Simulation summary

Calculations on Au3Ag2Ge (Cmmm) with r2SCAN yield a mean Bader charge (Ag) of 0.23 e, a mean Bader charge (Au) of -0.31 e and a mean Bader charge (Ge) of 0.47 e.
Calculations on red ZnP2 with r2SCAN yield a bulk modulus of 77 GPa. Experiment gives ZnP2 (P43212) a bulk modulus of 62.91 GPa (listed as experimental).
With r2SCAN, we obtain for CuAg9Au2 (P-1) a states at Fermi level with spin-orbit coupling of 0.26 per eV per atom.
With r²SCAN+rVV10, we obtain for KAuPSe2S (C2/m) an energy above hull of 3 meV/atom, a cohesive energy of 3.39 eV/atom, a density of 4.89 g/cm³ and a formation energy with spin-orbit coupling of -0.583 eV/atom.